DFT results

Within r²SCAN, Pr4MgNi [F-43m] is found to have a formation energy from the elements of -0.15 eV per atom.
Within r2SCAN+rVV10, Heusler YbPd$_2$Pb is found to have a formation energy from the elements of -0.68 eV per atom.
Mn$_{18}$Al$_{24}$Pb$_5$ [P4/mmm] was studied in r²SCAN, where its formation energy from the elements equals -0.24 eV per atom.
Li$_4$(SO$_4$)S [P$\bar{4}$2m] was studied in LDA, where its formation energy from the elements equals -1.88 eV per atom.
ThGeS [I4/mmm] was studied in GGA-PBE, where its formation energy from the elements equals -1.42 eV per atom.
K$_3$Pb$_2$F$_{11}$ [I4/m] was studied in r²SCAN, where its formation energy from the elements equals -2.50 eV per atom.
In experiments on NdPO4 (monazite, P21/c), the formation enthalpy is -1965 kJ/mol (powder, 298.15 K, high temperature drop solution calorimetry). hexagonal neodymium phosphate was studied in r²SCAN, where its formation energy from the elements equals -3.22 eV per atom.
zinc titanium nitride [P3m1] was studied in HSE06+D3, where its formation energy from the elements equals -0.99 eV per atom.
In experiments on GaSe (phase not stated), the formation enthalpy is -145 kJ/mol (single crystal, 298.15 K, combustion and synthesis calorimetry). Within r2SCAN+rVV10, 2H β-gallium selenide is found to have a formation energy from the elements of -0.68 eV per atom.
WOSe$_2$ [P4/mbm] was studied in r2SCAN+rVV10, where its formation energy from the elements equals -0.91 eV per atom.
IrIn2 [Fm-3m] was studied in GGA-PBE, where its formation energy from the elements equals -0.15 eV per atom.
KGdO$_2$ [R$\bar{3}$m] was studied in r²SCAN, where its formation energy from the elements equals -2.92 eV per atom.
KAgPtCl$_6$ [R3] was studied in r2SCAN+rVV10, where its formation energy from the elements equals -1.08 eV per atom.
LaCI [C2/m] was studied in r2SCAN+rVV10, where its formation energy from the elements equals -1.10 eV per atom.
Within r2SCAN+rVV10, Rb$_2$PdPt$_2$S$_4$ [Fmmm] is found to have a formation energy from the elements of -0.84 eV per atom.
Within r²SCAN, Ir$_5$Ga$_4$Bi [P4/mmm] (no spin) is found to have a formation energy from the elements of -0.23 eV per atom.